hexagonal molybdenum ditelluride was studied in SCAN (remark: doubtful: it includes the strain energy of another functional's geometry), where its formation energy per atom equals -0.28 eV atom⁻¹. Experiment gives MoTe2 (P21/m) a formation enthalpy of -84 kJ/mol (powder, 298.15 K, quoted from O'Hare and Hope).